Calculated properties

compound, symmetry, system, theory, remark, result, measured
orthorhombic Pt1 W1, No. 51, "(001)-oriented surface, film 10.0 angstroms in thickness", rev-vdW-DF2, doubtful: it includes the strain energy of another functional's geometry, surface formation energy 2.65 J/m^2, -
trigonal Al1 In1 P1 Sb1, No. 156, -, PET-OMat-S (machine-learned potential), -, elastic constant C44 22.18 GPa; Poisson's ratio (Voigt–Reuss–Hill average) 0.276; empirically predicted hardness HV 4.125 GPa; polycrystalline P-wave velocity 4.516 km/s; transverse acoustic velocity vT in polycrystalline form 2.511 km/s; Debye characteristic temperature from elastic data 273.5 K, -
ScTlSe2, R-3m, "(11-20) surface, 5.9 Å film", PBEsol, -, ionization potential (IP) 4.44 eV, -
orthorhombic cesium peroxide (CsO), No. 71, -, PBEsol, -, lattice parameter a 4.289 Å; lattice constant b 6.360 Å; cell length c 7.446 Å; mass density 4.870 g cm⁻³; avg. NN distance rNN 2.205 Å; mean bond length at the Cs site for 6-fold coordination 2.972 Å, "a = 4.322 Å (experimental cell quoted beside DFT, on the paper's own axes), density 4.74 g/cm³ (powder, X-ray density)"
GaAlNP, R3m, "(11-20) surface, 8.7 Å film", PBE, -, surface formation energy 0.28 J/m^2, -
In2GaAlN4, P3m1, "(11-20) surface, 6.7 Å film", PBE, -, E_vac − E_CBM 4.46 eV, -
tetragonal N3 Sc2 Y1, No. 139, -, PBEsol, -, volume per atom 12.3 Å³/atom, -
γ-TiCu, -, "(001)-oriented surface, film 17.5 angstroms in thickness", LDA, -, "near-Fermi-level density of states (DOS, window half-width ≈ 0.2 eV) 0.940 states/eV per atom", -
tetragonal silicon disulfide (SiS2), No. 137, "sheet, 2 layers thick", PET-OMat-S+D3(BJ) (machine-learned potential), -, cleavage energy Ecl 0.32 J/m^2, -
tetragonal Cu1 O2 Sn1, No. 99, -, LDA, doubtful: it includes the strain energy of another functional's geometry, heat of formation -0.99 eV atom⁻¹, -
orthorhombic Ge1 Mo1 Si3 W1, No. 38, -, PBE, -, heat of formation -0.30 eV atom⁻¹, -
monoclinic S2 Se2 Sn1 Zr1, No. 6, -, PET-OMAD-S+D3(BJ) (machine-learned potential), -, heat of formation -0.93 eV atom⁻¹, -
orthorhombic Mn2 O1 S3, No. 31, -, PBEsol, not the ground state, mass density 4.032 g cm⁻³; avg. NN distance rNN 2.083 Å; lattice parameter a 3.122 Å; lattice constant b 9.964 Å; cell length c 5.881 Å; mean bond length at the O site for 3-fold coordination 1.941 Å, -
trigonal Bi1 In2 Pd2, No. 156, "Pb at the In position (site 4 of 4), with 8.33% lead", r²SCAN+rVV10, -, "near-Fermi-level density of states (DOS, window half-width ≈ 0.4 eV) 0.392 states/eV per atom", -
TaAsO, P21/c, "(010) surface, 11.3 Å film", PBEsol, -, "near-Fermi-level density of states (DOS, window half-width ≈ 0.2 eV) 0.322 states/eV per atom", -
Ge3Si3N8, C2, "neutral O interstitial, 28-atom cell", PBE, -, largest displacement of a host atom 0.537 Å, -
B20 manganese monosilicide, -, "Zn at the Si position, with 25% zinc", PBE, -, "near-Fermi-level density of states (DOS, window half-width ≈ 0.4 eV) 0.761 states/eV per atom; spin polarization near the Fermi level -10.85 %; M_tot per cell 5.666 Bohr magnetons; maximum site-projected spin moment 1.500 Bohr magnetons", -
rhombohedral tin(II) telluride (SnTe), No. 166, "sheet, 1-layer slab", HSEsol, -, ionization potential (IP) 4.71 eV, -
orthorhombic Ge2 Ni1 Pt1, No. 31, -, PBEsol, -, lattice parameter a 3.598 Å; lattice constant b 5.510 Å; cell length c 5.960 Å; mass density 11.22 g cm⁻³; avg. NN distance rNN 2.418 Å; minimum atomic pair distance r_min 2.409 Å, -
Mg3Al2N4, C2/c, -, r²SCAN, -, mean bond length at the Mg site for 6-fold coordination 2.283 Å, -
MnP-type nickel germanide, -, -, PBEsol, -, volume per atom 13.1 Å³/atom, volume 13.40 Å³/atom (diffraction)
orthorhombic Hf1 N3 Ti2, No. 71, "(001)-oriented surface, film 18.3 angstroms in thickness", PBEsol, -, "near-Fermi-level density of states (DOS, window half-width ≈ 0.2 eV) 0.389 states/eV per atom", -
monoclinic Ge1 Si1 W1, No. 12, "In at the Ge position, substituted fraction x = 1/12", PBE, doubtful: it includes the strain energy of another functional's geometry, substitutional energy 1.24 eV, -
Li2TiF6, P42/mnm, -, r²SCAN, -, computed largest eigenvalue gap in the neighborhood of the Fermi level 5.106 eV; computed energy gap between occupied and unoccupied states 5.106 eV, -